Calculated properties

Calculations on Ga₇Te₁₀ (R32) with DD-r2SCANH with spin-orbit coupling yield a theoretical band gap of 1.58 eV. With PBE0, we obtain for O₄Y₂ (C2/m) a theoretical least direct gap of 6.63 eV, a density of 5.22 g/cm³ and an energy above competing phases of 25 meV/atom. With LDA, we obtain for L21 AlHfNi₂ a volume of 13.2 Å³ per atom. Calculations on the (110) facet of In₅Zr₄ (I4/mmm) with r²SCAN yield a work function of 4.13 eV. Calculations on In₄IrSr (Pmma) with the Boltzmann equation for a metal (r2SCAN, scaled by Ziman's formula, with PBEsol's spin-orbit correction) yield a phonon-limited resistivity at 77 K by Ziman's formula in r2SCAN, with any correction for spin-orbit coupling of 5.59 μΩ cm. Calculations on Mg2SiO4 (Fd-3m) with r2SCAN+U yield a density of 3.57 g/cm³ and an energy above competing phases of 55 meV/atom. In experiments on it, the density is 3.56 g/cm³ (ringwoodite). With r²SCAN, we obtain for PPd₅Tl (P4/mmm) a magnetic moment of 0.00 μB per atom. Calculations on Ba10Bi7Nb3O30 (P-1) with r2SCAN+rVV10 yield a density of 7.50 g/cm³, an energy above competing phases of 10 meV/atom and a cohesive energy of 5.41 eV/atom. With r²SCAN, we obtain for NiScSn (Pnma) a density of 6.84 g/cm³, an energy above competing phases of -2 meV/atom, a cohesive energy of 4.63 eV/atom and a states at Fermi level of 0.45 per eV per atom. With r²SCAN, we obtain for MnFe5 (Amm2) a magnetic moment of 2.96 μB per atom. Calculations on Cr₂Ga₄O₉ (P3̄c1) with r2SCAN+U yield a largest atomic moment of 2.42 μB, a magnetisation of 0.00 T and a lead of parallel spins over the best other order of -19.8 meV per magnetic atom. With r²SCAN, we obtain for chrome carbide (Pnma) a shear modulus of 166 GPa and a Young's modulus of 401 GPa. Experiment gives it a shear modulus of 182 GPa (polycrystal, ultrasonic interferometry) and a Young's modulus of 373 GPa (orthorhombic, ceramic). With r²SCAN, we obtain for β-cadmium diphosphide a magnetic moment of 0.00 μB per atom. Calculations on the (107) facet of Fe₄Ni₅ (I4/mmm) with r²SCAN yield a surface energy of 2.42 J/m². Calculations on LiTiGa6 (P4/mmm) with r²SCAN yield a formation energy of -0.27 eV per atom. With r²SCAN, we obtain for OsPbSc₂ (Fm3̄m) a mean ε2 of the transitions between bands from 800 to 2500 nm of 31.8, a mean absorption of a small sphere in water from 700 to 1350 nm of 6.3 μm² per μm³ and a mean absorption of a small sphere in water from 400 to 700 nm of 9.3 μm² per μm³. With r2SCAN+U, we obtain for inverse trirutile Cr₂O₆W a lowest optical vibration of 96 cm⁻¹. Calculations on AsSe₂ (C2) with r2SCAN with independent particles and HSE06's gap yield a spread of the onset of absorption between polarisations of 0.33 eV, an electronic permittivity by independent particles of 10.04, a limiting solar efficiency of a film 30 nm thick of 11.5 % and an absorption coefficient at 589 nm of 6.36 per μm. Calculations on GaN₄Nb₃ (Pm3̄m) with r²SCAN yield a formation energy of -0.72 eV per atom. Calculations on Er5Al (C2/m) with r2SCAN+rVV10 (remark: 4f moments left out) yield a magnetic moment of 0.00 μB per atom. Calculations on the (001) facet of CoGaMn (I4mm) with r²SCAN yield a surface energy of 1.53 J/m². Calculations on ordered V₅Ge₁.₅Si₁.₅ (Fmm2) with r²SCAN yield a width of the hyperbolic range of photon energy of 0.00 eV, a chroma C* of 3, a lightness L* of 79, a redness a* of 2, a yellowness b* of 2 and a least plasma energy over polarisations of 1.48 eV. Calculations on AsCrO₆Sc (Cc) with r2SCAN+U yield a volume of 10.3 Å³ per atom. Calculations on silver thioarsenate (Pmn2₁) with r2SCAN+rVV10 yield a bulk modulus of 49 GPa. Calculations on In₆Se₇ (P2₁/m) with HSEsol yield a magnetic moment of 0.00 μB per atom. Calculations on AsS₂ (P2₁) with G0W0 with spin-orbit coupling yield a theoretical band gap of 2.36 eV. With HSE06, we obtain for Sr2CaWO6 (P21/c) a theoretical least direct gap of 4.75 eV, a theoretical band gap with spin-orbit coupling of 4.66 eV, a density of 5.94 g/cm³ and an energy above competing phases of -36 meV/atom. Measurements on it find an optical gap of 3.6 eV (at room temperature, from the onset of optical absorption) and a band gap of 3.6 eV (powder, diffuse reflectance). With HSE06, we obtain for AsBiMg₂O₆ (Cmcm) a magnetic moment of 0.00 μB per atom. With r²SCAN, we obtain for GeSTh (I4/mmm) a formation energy of -1.59 eV per atom. With rev-vdW-DF2, we obtain for Pt6AuSb (Fm-3m) a density of 18.94 g/cm³, an energy above competing phases of 35 meV/atom and a states at Fermi level of 0.87 per eV per atom. Calculations on C₂HoTa (R3̄m) (wavelength: 633, thickness: 10) with PBEsol yield a least plasma energy over polarisations of 3.22 eV, a ratio of the second-greatest to the greatest of the three principal plasma energies of 0.93, a reflectance at 633 nm of 51 %, a plasmonic quality −ε1/ε2 at 633 nm of 0.00, a lightness L* of 76 and a redness a* of 0.00. With r2SCAN+rVV10, we obtain for BaCdO₂ (Pnma) a formation energy of -2.12 eV per atom.